Computed values

Crystal, Symmetry, Functional, Result, measured
orthorhombic Ca3 O1 Sb2, "Cmcm, orthorhombic", r2SCAN+rVV10, incompressibility 49 GPa, -
trigonal C1 Nb2(01-13) slab, "P-3m1, trigonal", r²SCAN, surface energy γ 2.79 J m⁻², -
trigonal Sb2 Se5 Sn2, "P-3m1, trigonal", "r2SCAN+rVV10, without spin-orbit coupling, over all directions", electron effective mass m* 0.23 mₑ, -
orthorhombic BaGe2, -, r2SCAN+rVV10, cell volume per atom 29.9 Å³/atom, BaGe2 (I41/amd): volume 27.93 Å³/atom (diffraction)